crystal & space group & method & average volume per atom [Å3/atom] & lab value \\
\hline
W4Cu2LuLaO16 & P1 & hybrid DFT (HSE06) & 13.0 & - \\
Al8IrY2 & P4/mmm & DFT (r2SCAN) & 18.5 & - \\
Au3PbO6 & R-3 & DFT (r2SCAN) & 16.6 & - \\
Zr15AgO32 & P1 & DFT (r2SCAN) & 11.5 & - \\
RaGe4O9 & P321 & DFT (r2SCAN) & 13.6 & - \\
EuGe2-type calcium disilicide & - & rev-vdW-DF2 & 21.2 & volume 22.25 Å³/atom (diffraction) \\
Al24Ga7TlN32 & Cm & r2SCANh & 10.7 & - \\
Mn2Ti6Hf & C2/m & DFT (r2SCAN) & 16.0 & - \\
monoclinic barium bismuthate & C2/m & DFT (r2SCAN) & 16.6 & volume 16.35 Å³/atom (diffraction) \\
monoclinic sodium manganese dioxide & - & r2SCAN+U & 10.8 & volume 10.70 Å³/atom (diffraction) \\
TcNb3 & P4/mmm & DFT (r2SCAN) & 17.0 & - \\
GeSiSe3 & C2/m & optB86b-vdW & 24.9 & - \\